{"compound": "rhombohedral Al3GaSb3P", "space_group": "R3m", "method": "optB88-vdW", "atomic volume [A^3/atom]": 28}
{"compound": "Sc2ZnIn", "space_group": "P4/mmm", "method": "rMS-RPBEl", "calculated energy gap [eV]": 0.0}
{"compound": "hexagonal MgZnI2", "space_group": "P6_3/mmc", "system": "on the lattice of MgHgI2", "method": "HSE06", "calculated energy gap [eV]": 2.5}
{"compound": "orthorhombic Na3Ta2NbO9", "space_group": "Cmmm", "method": "r2SCAN", "atomic volume [A^3/atom]": 12}
{"compound": "monoclinic ZnInAlSe2S2", "space_group": "C2", "method": "MS1", "mixing enthalpy with respect to I-4 ZnInAlS4 and I-4 ZnInAlSe4 [meV atom⁻¹]": 4.382}
{"compound": "orthorhombic CN", "space_group": "Pnnm", "system": "-1.5% biaxial strain in the (010) plane", "method": "PET-OMat-S (machine-learned potential)", "strain energy [meV atom⁻¹]": 11.49, "half-trace of the in-plane stress tensor (compression negative) [GPa]": -12.43}
{"compound": "tetragonal RuRh2Al3", "space_group": "P4/mmm", "system": "on the lattice of RuCo2Al3", "method": "PBEsol", "phonon-limited in-plane resistivity ρab at room temperature [uOhm cm]": 4.269, "300 K lattice-scattering resistivity along c [uOhm cm]": 3.610, "electron-phonon mass enhancement parameter λ": 0.134, "conduction-electron mean free path at room temperature [nm]": 45.15}
{"compound": "MgAgAsO4", "space_group": "Cmcm", "method": "r2SCAN", "atomic volume [A^3/atom]": 12}
{"compound": "1T-silicon ditelluride", "space_group": "P-3m1", "method": "r2SCAN", "remark": "doubtful", "DOS within ~0.2 eV of EF [states/eV per atom]": 0.398, "average electron speed at the Fermi level [10⁵ m/s]": 5.351}
{"compound": "trigonal NaInSe2", "space_group": "P-3m1", "system": "-1% biaxial strain in the (0001) plane", "method": "PBEsol", "lowest optical phonon frequency at Γ (imaginary shown as negative) [cm-1]": 103.1}
{"compound": "trigonal BaMgAu2Al2", "space_group": "P-3m1", "method": "r²SCAN+D3(BJ)", "DOS within ~0.2 eV of EF [states/eV per atom]": 0.393}
{"compound": "monoclinic MgThBr6", "space_group": "C2/m", "method": "r²SCAN+D3(BJ)", "atomic volume [A^3/atom]": 33}
{"compound": "orthorhombic Ga5P2Sb3", "space_group": "Imm2", "method": "PBEsol+D3(BJ)", "remark": "doubtful: it includes the strain energy of another functional's geometry", "formation enthalpy [eV/atom]": -0.1}
{"compound": "trigonal InGa3Te3S", "space_group": "P3m1", "system": "-1% biaxial strain in the (0001) plane", "method": "HSE06+D3", "atomic volume [A^3/atom]": 30}
{"compound": "tetragonal In2BP3", "space_group": "I-4m2", "system": "-1.5% biaxial strain in the (001) plane, other dimensions held", "method": "PET-MAD-S 1.6 (machine-learned potential)", "strain energy [meV atom⁻¹]": 5.369, "half-trace of the in-plane stress tensor (compression negative) [GPa]": -2.916}
{"compound": "Sr2Ag3", "space_group": "Immm", "system": "on the lattice of Sr2Pd3", "method": "HSE06", "DOS within ~0.2 eV of EF [states/eV per atom]": 0.392}
{"compound": "cubic zirconium(IV) nitride", "system": "-1% biaxial strain in the (001) plane", "method": "PET-OMat-S (machine-learned potential)", "strain energy [meV atom⁻¹]": 2.912, "half-trace of the in-plane stress tensor (compression negative) [GPa]": -4.263}
{"compound": "Cd5SnS4Se2", "space_group": "P-3m1", "method": "LDA (VWN)", "calculated energy gap [eV]": 0.0}
{"compound": "rhombohedral magnesium germanium nitride", "space_group": "R-3m", "system": "-1.5% biaxial strain in the (10-10) plane", "method": "r2SCAN", "lowest optical phonon frequency at Γ (imaginary shown as negative) [cm-1]": 217.7, "κl,avg (300 K) [W/m·K]": 26.00, "κL perpendicular to c at room temperature [W/m·K]": 28.68, "κL,c(300 K) [W/m·K]": 20.61, "Tr(κL)/3 at room temperature with zero isotopic mass variance [W/m·K]": 27.83}
{"compound": "rhombohedral In3Al2N2As3", "space_group": "R3m", "method": "r2SCAN", "remark": "without LO-TO splitting", "maximum zone-center phonon frequency (no LO-TO splitting) [cm-1]": 695}
{"compound": "chalcopyrite copper aluminum disulfide", "space_group": "I-42d", "lab value": "a = 5.323, c = 10.44 Å (chalcopyrite, 298 K), density = 3.47 g/cm³ (chalcopyrite)", "method": "r2SCAN", "lattice parameter a [angstrom]": 5.295, "unit-cell edge length c [angstrom]": 10.48, "density [g/cc]": 3.497, "average nearest-neighbour interatomic distance [angstrom]": 2.274, "minimum first-shell coordination distance d_min of Cu [angstrom]": 2.306, "first-shell Cu bond distance (max.) [angstrom]": 2.306}
{"compound": "orthorhombic La4Au2Zn3Ag3", "space_group": "Fmm2", "method": "PBEsol", "remark": "doubtful: the cell and its end members may not have kept one structure", "mixing enthalpy with respect to Pmm2 La2AuAg3 and Pmm2 La2AuZn3 [meV atom⁻¹]": -19.49}
{"compound": "orthorhombic Ta5Mo3", "space_group": "Pmm2", "method": "PBEsol", "ρ(300 K) [uOhm cm]": 8}
{"compound": "MnP-type rhodium monoarsenide", "lab value": "volume = 15.09 Å³/atom (diffraction)", "method": "r2SCAN", "atomic volume [A^3/atom]": 16}